Calculated properties

Calculations on Zn3NiS5 (P-6m2) with r2SCAN+rVV10 yield an energy of formation of -0.48 eV/atom.
With DFT (r2SCAN), we obtain for Fe4GaSb3 (P63/mmc) a shear modulus of 49 GPa and a Young's modulus of 124 GPa.
With DFT (r2SCAN), we obtain for BaY2TiO6 (P42/n) a net moment of 0.00 μB/atom.
Calculations on MgW2CoP4 (Pnnm) with r2SCAN+rVV10 yield an energy of formation of -0.42 eV/atom.
With DFT (r2SCAN), we obtain for ScCoNi4 (F-43m) an energy of formation of -0.21 eV/atom.
With DFT (r2SCAN), we obtain for Mn3PtB (Pm-3m) a net moment of 0.00 μB/atom.
Calculations on BaSm2Mn2Sb4 (I-42d) with hybrid DFT (HSE06) (remark: 4f levels left out) yield a calculated band gap of 0.31 eV.
Calculations on Mo4C (Pmn21) with DFT (r2SCAN) yield a density of 9.57 g/cm³, an energy above competing phases of 32 meV/atom, a cohesive energy of 6.07 eV/atom and a states at Fermi level of 0.54 per eV per atom.
With r2SCAN+U+rVV10, we obtain for Fe2O3·2H2O (C2) a shear modulus of 19 GPa and a Young's modulus of 53 GPa.
Calculations on Mo6AgC (Cm) with DFT (r2SCAN) yield an energy of formation of 0.00 eV/atom.
With r2SCAN+rVV10, we obtain for Pt3InAs5 (Pca21) a density of 10.73 g/cm³, an energy above competing phases of 48 meV/atom, a cohesive energy of 4.58 eV/atom and a states at Fermi level of 0.13 per eV per atom.
With r2SCAN+U, we obtain for BeNiScO4 (Pnma) a density of 4.36 g/cm³.
Calculations on AgAuS (P21/m) with r2SCAN+rVV10 yield an energy of formation of -0.05 eV/atom.
Calculations on MnPd2Pt2 (C2/m) (double counting: fixed, bands: r2scan, kelvin: 600) with r2SCAN+DMFT at 600 K with a fixed double counting, paramagnetic yield a paramagnet's gap by DMFT of 0.0 eV, a paramagnet's largest lasting local moment along one axis by DMFT of 4.01 μB and a largest instantaneous local moment along one axis by DMFT of 4.11 μB.
Calculations on Mo2SiO5 (I41/amd) with DFT (r2SCAN) yield a largest atomic moment of 1.55 μB, a magnetisation of 0.00 T and a lead of parallel spins over the best other order of -153 meV per magnetic atom.
With DFT (r2SCAN), we obtain for Nb2Si (I4/mcm) a net moment of 0.00 μB/atom.
In experiments on BaSbO3 (Fm-3m), the smallest direct gap is 2.54 eV (breathing-distorted cubic perovskite, powder, 300 K, diffuse reflectance spectroscopy). With r2SCANh, we obtain for BaSbO3 (Fm-3m) a calculated band gap of 1.58 eV.
With r2SCAN+U, we obtain for RhMo3O12 (P1) a net moment per magnetic atom with spins free to turn of 0.00 μB.
Calculations on Sb2SiSe5 (P21/c) with r2SCAN+rVV10 yield a calculated band gap of 0.47 eV.
With DFT (r2SCAN), we obtain for Mg3Hf5B8 (P-6m2) a bulk modulus of 139 GPa.
Calculations on Mo2O5 (Cmmm) with DFT (r2SCAN) yield a largest atomic moment of 0.23 μB, a magnetisation of 0.00 T, a size of the spin polarisation at Fermi level of 0.00 % and a lead of parallel spins over the best other order of -12.6 meV per magnetic atom.
With r2SCAN+rVV10, we obtain for BiNbSb2Te6 (P1) a density of 6.82 g/cm³, an energy above competing phases of 34 meV/atom, a cohesive energy of 3.25 eV/atom and a states at Fermi level of 0.08 per eV per atom.
Calculations on NaBiTc2O6 (Pmn21) with derived from the RPA on the spins' coupling (on r2SCAN+U's orbitals) yield a lead of the best antiparallel order over parallel spins by the RPA of 222 meV per magnetic atom.
With DFT (r2SCAN), we obtain for Sc2Ta2N (I4122) an energy of formation of -0.44 eV/atom.